{"compound": "RhGeP", "space_group": "Pmn2₁", "method": "r2SCAN meta-GGA", "mean atomic volume [Å³/atom]": 15.8}
{"compound": "CuGaSe₂:Zn ([Zn] = 10^16.2 cm⁻³, growth temperature 580 °C, anion share 1, Cu share 1)", "method": "HSE (33% exact exchange) defect energies with mass action", "log10 of the compensating charge density in e/cm³": 15.68, "chemical-potential supersaturation [eV]": -0.772}
{"compound": "ordered Ba₀.₅Sr₀.₅O", "space_group": "P4/nmm", "method": "r2SCAN meta-GGA", "Wulff-shape surface energy Σγ_hkl A_hkl/ΣA_hkl [J/m²]": 0.37, "proportion of the equilibrium particle surface occupied by the dominant facet type [%]": 55, "flatness of the Wulff polyhedron": 1.52, "elongation of the equilibrium crystal shape": 1, "Wulff crystal sphericity": 0.79, "E_f of a 5 nm nanoparticle [eV/atom]": -2.772}
{"compound": "Lu2CBr2", "space_group": "R-3m", "method": "r2SCAN+rVV10", "energy barrier for interlayer sliding [meV/Å²]": 1.06}
{"compound": "NaHgPO4", "space_group": "Cmcm", "system": "(010) surface", "method": "r2SCAN meta-GGA", "IP [eV]": 6.97}
{"compound": "Na2ZnO2", "space_group": "Ibam", "method": "r2SCAN meta-GGA", "formation enthalpy [eV/atom]": -1.51, "measured": "Na2ZnO2 (phase not stated): formation enthalpy -188 kcal/mol (298 K)"}
{"compound": "MoGaAl₄", "space_group": "P6₃22", "system": "no spin", "method": "r2SCAN meta-GGA", "ρ [g/cm³]": 4.99, "cohesive energy [eV/atom]": 4.04, "DOS at EF [per eV per atom]": 0.168}
{"compound": "SnTaS₂", "space_group": "P6₃/mmc", "system": "neutral Va_S", "method": "r2SCAN+rVV10", "total magnetic moment difference (cell with one vacancy minus perfect cell) [μB]": 0.00}
{"compound": "SrO", "space_group": "P63/mmc", "method": "r2SCAN meta-GGA", "formation enthalpy [eV/atom]": -2.89, "measured": "SrO (Fm-3m): formation enthalpy -589.1 kJ/mol (298 K)"}
{"compound": "aluminum oxide chloride", "space_group": "Pmmn", "method": "r2SCAN+rVV10", "self-trapping energy for holes [eV]": 0.78, "separation between the STH level and the top of the valence band [eV]": 2.43}
{"compound": "scandium monoarsenide", "space_group": "P6₃/mmc", "method": "r2SCAN+rVV10", "mean atomic volume [Å³/atom]": 24.9, "measured": "ScAs (Fm-3m): volume 20.39 Å³/atom (diffraction)"}
{"compound": "Pt₃Si", "space_group": "Pm-3m", "method": "DFT (PBE)", "magnetic moment [μB/atom]": 0.00}
{"compound": "TiN-gated HfO₂/SiO₂ (t_HfO₂ = 1.8 nm, t_SiO₂ = 0.7 nm, Al ×1 and Zr ×2 in cap plane, VO ×3 in O plane, vacancy ×4 in contact plane, O ×2 in 2nd plane)", "method": "VASP (PBE)", "transistor threshold voltage VTH [V]": -0.158, "common logarithm of the gate leakage current per unit area [A/cm²]": -1.95, "effective WF [eV]": 4.05}
{"compound": "cubic Laves phase GdPt₂", "method": "the Hubbard-I limit (on PBEsol, with multiplets scaled to measurement)", "f-ion oxidation state (Hubbard-I)": 3, "energy cost of promoting an electron from the occupied bands into the f states within Hubbard-I [eV]": 4.5}
{"compound": "LaThPbAs", "space_group": "P4/nmm", "method": "r2SCAN meta-GGA", "mean atomic volume [Å³/atom]": 32.0}
{"compound": "ordered PaCBr₀.₅Cl₀.₅", "space_group": "P4mm", "method": "BEEF-vdW", "magnetic moment [μB/atom]": 0.00}
{"compound": "Rh₆Ir₃Au", "space_group": "P4/mmm", "method": "r2SCAN meta-GGA", "formation enthalpy [eV/atom]": 0.02}
{"compound": "Y2PBr2", "space_group": "R-3m", "method": "rev-vdW-DF2", "mean atomic volume [Å³/atom]": 26.9}
{"compound": "BaSrPt(110) surface", "space_group": "F-43m", "method": "r2SCAN+rVV10", "γ_surf [J/m²]": 0.63}
{"compound": "LiBi₂Te₄", "space_group": "R-3m", "method": "r2SCAN meta-GGA", "magnetic moment [μB/atom]": 0.00}
{"compound": "Ba₂BiInO₆", "space_group": "I4/mmm", "method": "r2SCAN meta-GGA", "formation enthalpy [eV/atom]": -2.13}
{"compound": "WSe₂ grown at 1100 °C (anion share 0.5) with Nb at a doping level of 10^20.6 cm⁻³", "method": "HSE06 defect energies in mass action", "remark": "in holes, at the solubility limit", "log10 of the doping limit in cm⁻³": 21.03}
{"compound": "CsScTe2", "space_group": "P63/mmc", "method": "r2SCAN+rVV10", "magnetic moment [μB/atom]": 0.00}
{"compound": "Ag₂HfBr₆(10-17) surface", "space_group": "R-3", "method": "r2SCAN+D4", "γ_surf [J/m²]": 0.13}